When a (100) slab of MnFe$_{6}$ (space group C2/m) (slab thickness = 13.1 Å) is calculated with PBEsol, the surface energy is 3.09 J m-2. We ran PBE on a neutral O vacancy in Ge2N2O (space group Cmc21) (30-atom cell, from the pure elements) and found that its E$_{form}$ is 2.95 eV. We ran r2SCAN on a slab model of the (100) surface of Fe$_{2}$Co$_{5}$ (t$_{film}$ ≈ 8 Å, surface ∥ parent {310}_cubic, outermost Fe → Ru) and found that its electronic DOS in a window of about ±0.2 eV centered on the Fermi energy is 0.785 states/eV per atom, its spin polarization ratio near the Fermi energy is -66.67 % and its largest local spin magnetic moment μ$_{spin}$ is 2.960 Bohr magnetons. We ran r2SCAN+D3(BJ) on a (11$\bar{2}$0) slab of Ba$_{2}$Ag$_{2}$PBi (space group P$\bar{6}$m2) (slab thickness = 9.4 Å) (remark: doubtful: it includes the strain energy of another functional's geometry) and found that its surface energy is 0.80 J m-2. When Sr$_{2}$LaTaAs$_{4}$ (space group C2/m) is calculated with revPBE (remark: doubtful: it includes the strain energy of another functional's geometry), the formation energy from the elements is -0.96 eV per atom. As measured, Li2CdGeO4 (Pmn21) has a volume of 11.65 Å³/atom (diffraction). When wurtz-stannite Li$_{2}$CdGeO$_{4}$ is calculated with MACE-MPA-0 (machine-learned potential), the V/N is 12.3 Å³/atom. We ran r2SCAN on Na$_{2}$Be$_{2}$O$_{3}$ (space group P2$_{1}$/c) and found that its smallest interatomic separation is 1.603 Å. We ran HSE06+D3(BJ) on a nanosheet of GeAsSe (space group Pnna) (3 layers thick) and found that its calculated VBM–CBM gap is 2.35 eV. Experiment gives the (110) surface of InSb (F-43m) an electron affinity of 4.59 eV (single crystal, (110) face, photoelectric threshold minus gap). When a (110) slab of InSb (slab thickness = 18.8 Å) is calculated with HSE03, the electron affinity (EA) is 4.13 eV. We ran PBEsol on a neutral interstitial H atom in SrCu$_{2}$S$_{2}$ (space group I4/mmm) (45-site supercell, all Δμ = 0 relative to the elemental phases) and found that its E$_{form}$ is 1.51 eV. Experimentally, unstrained ZrSiO4 (body-centred tetragonal, I41/amd) has a band gap of 6.5 eV (approximate experimental value). We ran PBE0 on ZrSiO$_{4}$ (space group Imm2) (ε$_{biaxial}$ = -1.5%, strain plane (110) in the ordered-cell basis) and found that its calculated width of the largest electronic gap close to E$_{F}$ is 7.123 eV and its calculated HOMO-LUMO gap is 7.123 eV. When Ag substituting for Mg in C15 Mg2La (space group Fd-3m) (1 in 16) is calculated with r2SCAN, the substitution energy E$_{sub}$ is -0.20 eV.